Computed values

- cubic NaTl (space group No. 227), (0 0 1) surface, 7.5 Å thick: AM05 workfunction 2.5 eV
- rhombohedral ordered ZnS₀.₆Se₀.₄ (space group No. 160), (11-20) surface, 5.8 Å thick: PBEsol ionisation energy 6.0 eV
- zinc-blende SnC (space group F-43m), (110) surface, 5.3 Å film, hydrogen-capped: PBE+D3 electron affinity χ 2.3 eV
- trigonal MgSnN₂ (space group No. 156), (11-20) surface, 6.8 Å thick: HSE06 electron affinity χ 4.5 eV
- Co2B (space group I4/mcm), (101) surface, 4.8 Å film: LDA (remark: doubtful: it includes the strain energy of another functional's geometry) surface energy per unit area 3.4 J/m^2
- orthorhombic AlH₃ (space group No. 58), substitutional Ge impurity at the Al site (GeAl) (site 2 of 2), 16.7% Ge substitution: PBEsol unit-cell edge length a 5.433 Å, cell parameter along the b axis 7.432 Å, unit cell dimension c 5.915 Å, mean dopant–neighbour distance over the 6 closest atoms 1.766 Å, change in cell volume per atom 4.335 %
- rhombohedral Ga₅N₂P₂As (space group No. 160), (11-20) surface, 5.4 Å thick: PBE ionisation energy 5.2 eV
- WMo3S3Se5 (space group P3m1), N substituting for S (site 3 of 3), 16.7% N: PBE+D3(BJ) calculated energy gap between occupied and unoccupied states 0.000 eV
- orthorhombic SnGe₂N₄ (space group No. 74), substitutional C impurity at the N site (CN) (next to 3 Ge and 1 Sn), 1 of 16 replaced: PBE+D3 substitution energy E_sub 2.9 eV
- ordered Al₀.₂₅Ga₀.₇₅N, 2D sheet: HSE06 calculated band gap 3.6 eV
- tetragonal Sc₂Ni₂Sn (space group No. 127): PET-OMat-S (machine-learned potential) average volume per atom 17 Å³/atom; vs expt.: volume = 17.00 Å³/atom (diffraction)
- tetragonal LaSi₂TaO₈ (space group No. 119), (1 0 0) surface, 10.3 Å thick: PBE electron affinity χ 3.8 eV
- orthorhombic SrIn₂Al₂ (space group No. 44), (1 0 0) surface, 7.1 Å thick: PET-OMat-S (machine-learned potential) surface energy per unit area 0.6 J/m^2
- monoclinic TiMoN (space group No. 15), substitutional O impurity at the N site (ON), 1 of 10 replaced: r2SCAN (remark: doubtful: it includes the strain energy of another functional's geometry) substitution energy E_sub -1.5 eV
- tetragonal MnSnGe (space group No. 129), (1 0 0) surface, 4.3 Å thick: PBE (remark: not the ground state) total magnetic moment per atom 1.2 Bohr magnetons per atom
- ordered GeSTe₀.₅Se₀.₅, 2D sheet: PBE (remark: doubtful) workfunction 5.0 eV
- Cu4SnN4 (space group P-43m), C substituting for N, 1 in 16: LDA average DOS within approximately ±0.4 eV of the Fermi level 0.681 states/eV per atom
- tetragonal ordered Mg₀.₂Cd₀.₈S₀.₈Te₀.₂ (space group No. 119), (1 0 0) surface, 6.4 Å thick: PBE ionisation energy 5.1 eV
- VW2SiGe5 (space group Cm): PBEsol avg. distance from Si to its 10 NNs 2.663 Å, avg. distance from Ge to its 10 NNs 2.691 Å
- alpha-SnO (space group P4/nmm), neutral Sn vacancy, 32-atom cell, O-rich: PBE+D3 E_f -0.1 eV
- rhombohedral Ti₅CN₄ (space group No. 166), substitutional Zr impurity at the Ti site (ZrTi) (site 1 of 3), 6.67% Zr substitution: PBEsol average DOS within approximately ±0.4 eV of the Fermi level 0.367 states/eV per atom
- tetragonal ordered Hf₀.₅Zr₀.₅SiO₄ (space group No. 119), neutral missing Si atom (VSi) (site 2 of 2), 36-atom host supercell, chemical potentials taken from the elemental phases: SevenNet-l3i5+D3(BJ) (machine-learned potential) E_f 14.7 eV
- NbMoS4, Bi substituting for Mo in a sheet, under -1% of biaxial strain in its plane, 25% Bi: PBE workfunction 5.8 eV
- tetragonal ordered Sc₀.₅In₀.₅N (space group No. 123): MACE-MPA-0 (machine-learned potential) elastic stiffness coefficient c44 119.7 GPa